{"formula": "Ca2Ge3O8", "sg": "C2/m", "xc": "DFT-HSE06", "separation of the closest pair of atoms [Å]": 1.863}
{"formula": "Ti4CO", "sg": "I4_1md", "xc": "DFT-PBEsol", "volume per atom [A^3/atom]": 12.3}
{"formula": "Ba2IrO4", "sg": "I4/mmm", "case": "S incorporated on the O sublattice (S_O) (next to 1 Ir), 1 out of 20", "xc": "HSE12s", "D(E) averaged from about 0.4 eV below to about 0.4 eV above EF [states/eV per atom]": 0.349}
{"formula": "CdIn2O4", "sg": "I4_1/amd", "case": "Y incorporated on the In sublattice (Y_In), 1 out of 8", "xc": "MN15-L", "computed widest DOS gap near the Fermi level EF [eV]": 1.705, "computed energy gap between occupied and unoccupied states [eV]": 1.705}
{"formula": "NaBa2Ta3O9", "sg": "P-3m1", "xc": "MS1", "D(E) averaged from about 0.4 eV below to about 0.4 eV above EF [states/eV per atom]": 0.193}
{"formula": "CsKNa2Te2 (10-10) surface", "sg": "P-3m1", "case": "slab thickness = 13.9 Å", "xc": "WC", "computed smallest direct gap [eV]": 1.429}
{"formula": "Cu6InSi", "sg": "Pmm2", "case": "neutral In vacancy, 32-atom cell, from the pure elements", "xc": "PET-OMat-S (machine-learned potential)", "E_form [eV]": 1.24}
{"formula": "CsVSe2", "sg": "C2/c", "xc": "SevenNet-l3i5 (machine-learned potential)", "bulk modulus K [GPa]": 11}
{"formula": "chalcopyrite ZnGeAs2", "case": "Bi incorporated on the Ge sublattice (Bi_Ge), 1 out of 8", "xc": "N12", "substitution energy [eV]": 1.25}
{"formula": "Sn2Ge2S3Se5", "sg": "P3m1", "case": "neutral Sn antisite on the Ge site (Sn_Ge) (next to 6 Se), 36-atom supercell", "xc": "ωB97X", "computed widest DOS gap near the Fermi level EF [eV]": 5.197, "computed energy gap between occupied and unoccupied states [eV]": 5.197}
{"formula": "natisite-type Na2TiGeO5", "case": "neutral Ti antisite on the Ge site (Ti_Ge), 36-site supercell, all Δμ = 0 relative to the elemental phases", "xc": "r2SCAN+rVV10", "E_form [eV]": -4.07}
{"formula": "AuGa", "sg": "Pnma", "xc": "DFT-r2SCAN", "a-axis length [Å]": 6.087, "unit-cell parameter b [Å]": 3.665, "c lattice constant [Å]": 6.362, "experiment": "a = 6.267, b = 3.421, c = 6.397 Å (diffraction, on the paper's own axes)"}
{"formula": "CuInTe2", "sg": "I-42d", "case": "Co incorporated on the Cu sublattice (Co_Cu), 1 out of 8", "xc": "DFT-HSE06", "computed energy gap between occupied and unoccupied states [eV]": 0.349, "max. atomic spin moment ms [Bohr magnetons]": 1.915}
{"formula": "SrCa2Zn5Ga4", "sg": "C2", "xc": "DFT-r2SCAN", "bulk modulus K [GPa]": 60}
{"formula": "MoAs", "sg": "P3m1", "case": "neutral native As interstitial (As_i), 36-atom supercell, As-rich conditions", "xc": "DFT-r2SCAN", "E_form [eV]": 5.48}
{"formula": "Y3TaPt12", "sg": "P4/mmm", "xc": "DFT-HSE06", "D(E) averaged from about 0.4 eV below to about 0.4 eV above EF [states/eV per atom]": 0.374}
{"formula": "Hf5S5Se3Te2", "sg": "Cm", "case": "neutral Te-on-Se antisite (site 3 of 3), 30-atom cell, from the pure elements", "xc": "PET-MAD-S 1.6+D3(BJ) (machine-learned potential)", "E_form [eV]": 0.85}
{"formula": "HfPtPdCu", "sg": "I-4m2", "xc": "DFT-r2SCAN", "a-axis length [Å]": 3.989, "c lattice constant [Å]": 7.722, "density ρ [g/cm3]": 14.69, "average nearest-neighbor distance [Å]": 2.776, "separation of the closest pair of atoms [Å]": 2.776}
{"formula": "Zr2V3Ir", "sg": "P6_3/mmc", "xc": "DFT-r2SCAN", "formation energy [eV per atom]": -0.46}
{"formula": "NbCuSn", "sg": "Pnma", "xc": "DFT-r2SCAN", "D(E) averaged from about 0.4 eV below to about 0.4 eV above EF [states/eV per atom]": 0.285}
{"formula": "CsCl-type RhIn", "sg": "Pm-3m", "xc": "optPBE-vdW", "D(E) averaged from about 0.4 eV below to about 0.4 eV above EF [states/eV per atom]": 0.511}
{"formula": "BaSrZnAl", "sg": "R3m", "case": "neutral O in an interstitial position (O_i), 28-atom supercell", "xc": "DFT-HSE06", "D(E) averaged from about 0.4 eV below to about 0.4 eV above EF [states/eV per atom]": 0.740}
{"formula": "HfTe", "sg": "P4/nmm", "xc": "BEEF-vdW", "elastic constant C33 [GPa]": 30.68, "elastic constant C44 [GPa]": 19.22, "Hill-averaged Poisson ratio": 0.234}
{"formula": "Cr2Hf2C3", "sg": "P-1", "case": "Mn incorporated on the Cr sublattice (Mn_Cr), 1 out of 10", "xc": "DFT-r2SCAN", "remark": "doubtful: it includes the strain energy of another functional's geometry", "substitution energy [eV]": -0.17}